Simulation summary

When In4Sb3I3 (P2/m) is calculated with PBEsol, the cell volume per atom is 33.1 Å³/atom.

As measured, HfSiO4 (I41/amd) has a volume of 10.73 Å³/atom (diffraction). When hafnium silicate (P-4m2) is calculated with PBE, the cell volume per atom is 10.5 Å³/atom.

Experiment gives unstrained K2NiF4 (I4/mmm) a volume of 14.99 Å³/atom (diffraction). When K2NiF4 (I4/mmm) (+2.4% biaxial strain in the (001) plane) is calculated with PET-OMat-S (machine-learned potential), the cell volume per atom is 16.2 Å³/atom.

When WInO3 (Pm-3m) ([001] axis strained uniaxially by -0.75%) is calculated with PET-OMat-S (machine-learned potential), the cell volume per atom is 13.4 Å³/atom.